First-principles data

Within DFT-LDA, tetragonal PtTiZr2 in P4/mmm, tetragonal (at the lattice parameters of Zr2TiNi) is found to have an electronic DOS in a window of about ±0.2 eV centered on the Fermi energy of 0.841 states/eV per atom and a mean Fermi velocity ⟨vF⟩ of 3.357 10⁵ m/s. tetragonal AuRu2Y3 in P4/mmm, tetragonal was studied in hybrid DFT (HSE06) (remark: doubtful: it includes the strain energy of another functional's geometry), where its E_form equals -0.64 eV/atom. monoclinic TaNO in C2/m, monoclinic ((100) in-plane biaxial strain of -1.2%) was studied in PET-OMAD-S (machine-learned potential), where its total energy per atom referenced to zero strain equals 4.094 meV atom⁻¹ and its average in-plane stress (tensile positive) equals -4.113 GPa. Hg7S2Se2Te3 in R3m was studied in DFT (PBEsol), where its elastic stiffness coefficient c44 equals 11.81 GPa, its Poisson's ratio from the Hill-averaged bulk and shear moduli equals 0.370, its speed of sound (longitudinal, polycrystalline) equals 2.886 km/s, its isotropic aggregate VS equals 1.312 km/s and its Debye temperature ΘD from the average sound velocity equals 141.4 K. tetragonal Sn3AgSr in I4mm, tetragonal was studied in hybrid DFT (HSE06) (remark: doubtful: it includes the strain energy of another functional's geometry), where its E_form equals -0.31 eV/atom. monoclinic PdTeSe4 in C2/m, monoclinic was studied in rVV10, where its E_form equals -0.07 eV/atom. Within r2SCAN+D4, Cd2AlBiO6 in R3 (on the lattice of Mg2AlBiO6) is found to have a computed min. direct gap of 1.618 eV. Within HSE06+D3, triclinic GaBrCl2 in P1, triclinic (at the lattice parameters of InBrCl2) is found to have a computed min. direct gap of 3.945 eV. NbVO5 in P4/nmm was studied in DFT (r2SCAN) (remark: doubtful), where its conduction-band effective mass equals 0.98 m_0. tetragonal CoAg5 in P4/mmm, tetragonal was studied in PET-OMat-S (machine-learned potential), where its bulk modulus K equals 96 GPa. CsRbGeBr4 in I4mm (-1% biaxial strain in the (110) plane) was studied in DFT (PBEsol), where its lowest zone-center optical phonon frequency (negative if imaginary) equals 26.41 cm-1. monoclinic silica in P2_1/c, monoclinic ((100) in-plane biaxial strain of +0.75%) was studied in MACE-MPA-0 (machine-learned potential), where its volume equals 15.8 A^3/atom. In experiments on unstrained SiO2 (P3121), the volume is 12.58 Å³/atom (diffraction). monoclinic AgMgSe2O6 in C2/m, monoclinic (+2.4% axial strain along [100] at fixed cross-section) was studied in DFT (r2SCAN), where its electronic DOS in a window of about ±0.2 eV centered on the Fermi energy equals 0.241 states/eV per atom, its total energy per atom referenced to zero strain equals 1.079 meV atom⁻¹ and its longitudinal stress in uniaxial tension (+) or compression (−) equals 0.980 GPa. Within hybrid DFT (HSE06), tetragonal SnMnLi2Se4 in I-4, tetragonal ((001) in-plane biaxial strain of +1.5%) is found to have a net magnetic moment μ of 0.00 μB per atom. Within TASK, rhombohedral strontium hexafluorogermanate in R-3m, rhombohedral is found to have a computed band gap of 8.65 eV. Within hybrid DFT (HSE06), orthorhombic calcium orthostannate in Pbam, orthorhombic (under an applied pressure of 3 GPa) is found to have a computed band gap of 4.65 eV. In experiments on Ca2SnO4 (Pbam) at ambient pressure, the band gap is 5.05 eV.